How well do first-principles methods describe Cr3Ir (Pm-3n)?

Lattice constant a
- lab: 4.685 Å (experimental value quoted from ICSD 102780)
- lab: 4.678 Å (A15)
- calculated, r2SCANh: 4.81 Å
- calculated, HSE06: 4.867 Å
- calculated, PBE: 4.67 Å
- calculated, r2SCAN0: 4.905 Å
- calculated, RPBE: 4.713 Å
- calculated, LDA: 4.557 Å
- calculated, PBE0: 4.86 Å
- calculated, PBEsol: 4.592 Å
- calculated, r2SCAN: 4.605 Å
- calculated, SCAN: 4.666 Å
- calculated, revPBE: 4.701 Å
- calculated, optB86b-vdW: 4.633 Å
- calculated, OFR2: 4.646 Å
- calculated, vdW-DF3-opt2: 4.628 Å

Volume
- lab: 12.71 Å³/atom (diffraction)
- lab: 12.85 Å³/atom (diffraction)
- calculated, B3LYP: 14.72 Å³/atom
- calculated, vdW-DF3-opt2: 12.39 Å³/atom
- calculated, PBEsol: 12.1 Å³/atom
- calculated, OFR2: 12.53 Å³/atom
- calculated, PBE: 12.73 Å³/atom
- calculated, r2SCAN: 12.26 Å³/atom
- calculated, rev-vdW-DF2: 12.44 Å³/atom
- calculated, SCAN: 11.93 Å³/atom
- calculated, vdW-DF2: 13.65 Å³/atom
- calculated, rMS-RPBEl: 12.13 Å³/atom
- calculated, LDA: 11.83 Å³/atom
- calculated, RPBE: 13.09 Å³/atom
- calculated, HSE06: 12.07 Å³/atom
- calculated, PBE0: 14.35 Å³/atom

Debye temperature
- lab: 449 K (A15)
- calculated, rev-vdW-DF2: 431 K
- calculated, PBE: 433 K
- calculated, RPBE: 429 K
- calculated, r2SCAN+D4: 442 K
- calculated, SCAN: 466 K
- calculated, MS2: 477 K
- calculated, PBE+D3: 446 K
- calculated, revPBE+D3: 454 K
- calculated, AM05: 463 K
- calculated, PBEsol: 456 K
- calculated, revPBE: 431 K
- calculated, BLYP: 395 K
- calculated, r2SCAN: 436 K
- calculated, vdW-DF-cx: 439 K

Band gap
- lab: 0 eV (a metal, no gap)
- calculated, GAM: 0.00 eV
- calculated, r2SCAN: 0.00 eV
- calculated, r2SCAN+SOC: 0.00 eV
- calculated, PBE: 0.00 eV
- calculated, r2SCAN+rVV10: 0.00 eV
- calculated, LDA: 0.00 eV
- calculated, PBEsol+DMFT: 0.00 eV
- calculated, vdW-DF3-opt2: 0.00 eV
- calculated, PBEsol: 0.00 eV
- calculated, MS2: 0.00 eV
- calculated, WC: 0.00 eV
- calculated, AM05: 0.00 eV
- calculated, mBEEF: 0.00 eV
- calculated, HSE06: 0.00 eV